Computed values

Task: estimate the HSE06 result for Sc3Zn2CdGa3O12 [#8] (uniaxially strained by -2% along [010]).
Answer: calculated E_g^dir 3.893 eV

Q: What does GLLB-SC give for Y2PF3 [#65] (pressure: 2 GPa) (remark: doubtful)?
A: The hole effective mass (harmonic mean over directions) is 2.999 mₑ.

Q: What does GW (G₀W₀@PBE) give for Ga4PAs3 [Amm2]?
A: The calculated E_g is 1.56 eV.
Measurements on Ga4PAs3 (alloy, F-43m) find a band gap of 1.72 eV (film, photoluminescence).

Task: estimate the GGA-PBEsol result for TiVO4 [#113] (uniaxially strained by -1% along [001]).
Answer: N(E) within ~0.4 eV of E_F 0.392 states/eV per atom, spin polarization near E_F 78.30 %, largest single-site spin moment (m_max) 0.711 Bohr magnetons, strain energy E_s 1.134 meV atom⁻¹ and stress along the uniaxial loading direction (positive for tension) -3.701 GPa

Q: What does PW91 give for MgBi2O5 [Cmcm] (at 6 GPa)?
A: The N(E) within ~0.4 eV of E_F is 0.282 states/eV per atom.

Q: What does r²SCAN give for Cs2Li3FeO4 [Ibam]?
A: The calculated band gap on the k-point mesh, which may exceed the true gap (0 if below 0.1 eV) is 1.80 eV.

Q: What does GGA-PBEsol give for titanium nitride [#194]?
A: The volume per atom is 9.3 Å³/atom.
Experimentally, TiN (Fm-3m) has a volume of 9.49 Å³/atom (diffraction).

Q: What does GGA-PBEsol give for Ga6Al2NAs7 [P3m1]?
A: The ρ is 4.934 g/cm3, the mean NN distance is 2.347 angstrom, the a-axis lattice constant is 3.918 angstrom, the c-axis lattice parameter is 25.58 angstrom and the average nearest-neighbor distance at the 4-coordinate N site is 2.198 angstrom.

Task: estimate the r²SCAN result for KPb2Br5 [#140] (remark: doubtful).
Answer: CBM effective mass 0.49 mₑ

Q: What does GGA-PBE give for HfNbZrTiO8 [#82] (+1.2% (001) biaxial strain)?
A: The volume per atom is 11.3 Å³/atom.

Task: estimate the AM05 result for Sr2TiRuO6 [#87] (-0.8% (001) biaxial strain).
Answer: net magnetization 0.19 μ_B/atom

Task: estimate the PBE+D3(BJ) result for HfSeS [P-3m1] (-4.5% biaxial strain in the (0001) plane).
Answer: ε_⊥ (normal to the (0001) plane) 1.655 %

Q: What does GGA-PBE give for PtNi3Si4 [#4] (uniaxially strained by +4.5% along [001], zero transverse strain)?
A: The mean NN distance is 2.347 angstrom, the shortest Si–neighbor distance in the first coordination shell is 2.296 angstrom and the d_max from Si to its first coordination shell is 2.904 angstrom.

Q: What does GGA-PBE give for GST [#8] (uniaxially strained by +1% along [001])?
A: The a-axis lattice constant is 13.75 angstrom, the lattice constant b is 6.117 angstrom, the c-axis lattice parameter is 9.745 angstrom, the ρ is 5.849 g/cm3, the mean NN distance is 2.852 angstrom and the shortest Ge–neighbor distance in the first coordination shell is 2.739 angstrom.
When unstrained Ge2Sb2Te5 (phase not stated) is measured, the density is 6.15 g/cm³ (approximate).

Q: What does Tersoff (force field) give for GeSi3 [#156] (-2% (10-10) biaxial strain)?
A: The min. optical phonon freq. at Γ (imag. as negative) is 138.5 cm⁻¹.

Task: estimate the GGA-PBEsol result for KScTi2O6 [I-42m].
Answer: E_form -2.99 eV atom⁻¹